According to DFT (r2SCAN), tetragonal NaBiS$_{2}$ (space group #123) (under an applied pressure of 2 GPa) has a volume change of -2.974 %.

According to DFT (PBEsol), strontianite (SrCO3) (space group Pnma) has a volume of 12.8 Å³/atom. Experiment gives SrCO3 (Pnma) a volume of 12.76 Å³/atom (diffraction).

At the PBE0@PBE level, rhombohedral KLi$_{6}$BiO$_{6}$ (space group #166) shows a calculated E$_{gap}$ of 3.70 eV.

At the WC level, orthorhombic FeCoB (space group #38) shows a mean density of states in a window of roughly ±0.4 eV centred on E$_{F}$ of 0.899 states/eV per atom, a spin polarisation near the Fermi level of -33.69 % and a max. atomic spin moment m$_{s}$ of 2.121 Bohr magnetons.

At the SevenNet-l3i5 (machine-learned potential) level, tetragonal Ba$_{3}$HfSn$_{2}$O$_{9}$ (space group #123) shows a lowest optical phonon frequency at Γ (imaginary shown as negative) of 71.16 cm^-1.

At the PET-OMat-S (machine-learned potential) level, monoclinic HfZr$_{2}$TiSi$_{4}$ (space group #6) (uniaxial strain ε = +2% along [001]) shows a volume of 17.1 Å³/atom.

According to RPBE, HgSbSe2 (space group P3m1) has a mean density of states in a window of roughly ±0.2 eV centred on E$_{F}$ of 0.603 states/eV per atom and an average v$_{F}$ of 2.719 10⁵ m/s.

According to DFT (PBEsol), PbZn4S5 (space group I-4m2) has a directionally averaged hole effective mass (harmonic mean) of 0.381 m_e.

According to vdW-DF2, monoclinic CdMnTe$_{2}$ (space group #8) (+1.5% [100]/[010] shear strain) has an electron band mass of 0.13 m_e.

According to DFT (PBEsol), orthorhombic KLaTi$_{2}$O$_{6}$ (space group #38) (+3.6% [001]/[100] shear strain) (remark: doubtful) has a directionally averaged hole effective mass (harmonic mean) of 1.266 m_e.

According to hybrid DFT (HSE06), orthorhombic CuCdSn$_{2}$O$_{4}$ (space group #38) has a max. atomic spin moment m$_{s}$ of 0.690 Bohr magnetons.

According to HSE06@PBE, tetragonal ordered Ge$_{0.5}$Sn$_{0.5}$O (space group #99) has a calculated minimum direct band gap of 1.605 eV.